DFT results

## ZrNi5 [Cmmm], +0.8% uniaxial strain along [010]
PET-OMAD-S (machine-learned potential) results
remark: without LO-TO splitting
top optical phonon: 263 cm⁻¹

## Cu$_{3}$InS$_{2}$ [No. 12]
BEEF-vdW results
mean electron mass: 0.40 electron masses

## RbBrF$_{6}$ [No. 166], +1.5% (10-10) biaxial strain
TPSSh results
calculated band gap: 4.99 eV

## AgTiB [No. 63]
r2SCAN+SOC results
density of states within about 0.2 eV of the Fermi level: 0.395 states/eV per atom

## V2Nb2CN3 [P4mm], on the lattice of Ti2Nb2CN3
HSEsol results
calculated band gap: 0.00 eV

## WZrN [No. 157]
DFT-PBEsol results
bulk modulus: 267 GPa

## InPCl$_{6}$ [No. 149]
r2SCAN+D3(BJ) results
density: 2.938 g/cm³
mean distance to the nearest neighbour: 2.442 Å
lattice constant a: 6.252 Å
lattice constant c: 5.986 Å
mean distance from the P site to its 6 nearest neighbours: 2.431 Å

## Al$_{5}$GaP$_{6}$ [No. 115], external pressure of 3 GPa
PET-OMat-S (machine-learned potential) results
volume: 20.2 Å³ per atom

## In$_{2}$Ni [No. 140]
DFT-PBEsol results
energy of formation: -0.15 eV per atom

## D022 VAl3 [I4/mmm]
DFT-r2SCAN results
remark: without LO-TO splitting
top optical phonon: 401 cm⁻¹

## Ga$_{7}$PAs$_{6}$ [No. 160]
GFN1-xTB (tight binding) results
volume: 23.8 Å³ per atom

## Au$_{2}$CdF$_{8}$ [No. 12]
DFT-HSE06 results
calculated band gap: 3.78 eV

## Cu$_{8}$Ag [No. 139], +1.6% (001) biaxial strain
EAM (force field) results
lowest optical phonon at the zone centre (negative if imaginary): 59.43 cm⁻¹

## BaSi$_{2}$ [No. 191], uniaxial strain ∥ [11-20]: +1%
DFT-PBEsol results
remark: without LO-TO splitting
top optical phonon: 435 cm⁻¹
measured: BaSi2 (orthorhombic, Pnma): highest zone-centre phonon = 486 cm⁻¹ (film, Raman microscopy)

## MnLaSbO$_{6}$ [No. 149]
DFT (LDA) results
mean electron mass: 1.12 electron masses

## Cd$_{3}$ZnMg$_{2}$Se$_{3}$Te$_{3}$ [No. 8]
DFT-HSE06 results
hole mass (harmonic mean over directions): 0.302 m_e
energy of mixing from MgCdSeTe and ZnCdSeTe in the R3m structure: 0.370 meV/atom

## WZn$_{2}$MgO$_{6}$ [No. 146]
DFT-r2SCAN results
mean electron mass: 1.45 electron masses

## ZnScRbCl$_{6}$ [No. 149]
DFT-HSE06 results
volume: 29.9 Å³ per atom

## InNaCs$_{2}$H$_{6}$ [No. 225], external pressure of 4.5 GPa
GW (G0W0 from HSE06) results
calculated band gap: 3.63 eV

## SrO$_{2}$ [No. 71], same cell size and shape as CaO$_{2}$
DD-RSH-CAM results
calculated band gap: 6.64 eV

## SnSr$_{6}$SiNF [No. 216]
SevenNet-0+D3(BJ) (machine-learned potential) results
lowest optical phonon at the zone centre (negative if imaginary): -34.65 cm⁻¹

## Ag$_{2}$BaSiS$_{3}$Se [No. 1]
optB88-vdW results
mean electron mass: 0.24 electron masses

## AlLiK$_{2}$H$_{6}$ [No. 225], +1.6% (001) biaxial strain, out-of-plane dimension fixed
HSEsol results
calculated band gap: 3.24 eV

## PtSr$_{2}$H$_{4}$ [No. 139], +2% (001) biaxial strain, out-of-plane dimension fixed
DFT-HSE06 results
lowest optical phonon at the zone centre (negative if imaginary): 74.42 cm⁻¹